First-principles data

CsBa2Sr2Ca2H5S4 in I4/mmm by r²SCAN+U ΔSCF, scaled to measurement -> estimated energy of Ce³⁺'s lowest 4f-5d absorption 2.14 eV
NaY3SiS7 in P63 by PBEsol ΔSCF, scaled to measurement -> estimated energy of Ce³⁺'s lowest 4f-5d absorption 2.80 eV
LiBaAl3N4 in Cm by PBEsol ΔSCF, scaled to measurement -> estimated energy of Ce³⁺'s lowest 4f-5d absorption 2.32 eV
Al6La4O15 in C2/c, monoclinic by PBEsol ΔSCF, scaled to measurement -> estimated energy of Ce³⁺'s lowest 4f-5d absorption 3.82 eV
CaMgW2O8 in P21/c by r²SCAN+U ΔSCF, scaled to measurement -> estimated energy of Ce³⁺'s lowest 4f-5d absorption 3.66 eV
Y3BaSi8CN13 in P3, trigonal by r²SCAN+U ΔSCF, scaled to measurement -> estimated energy of Ce³⁺'s lowest 4f-5d absorption 2.24 eV
Ca2Sr2Ba2H7Cl4F in Pmm2, orthorhombic by r²SCAN+U ΔSCF, scaled to measurement -> estimated energy of Ce³⁺'s lowest 4f-5d absorption 2.00 eV
CaSrLi3PN4 in P2_1, monoclinic by r²SCAN+U ΔSCF, scaled to measurement -> estimated energy of Ce³⁺'s lowest 4f-5d absorption 1.82 eV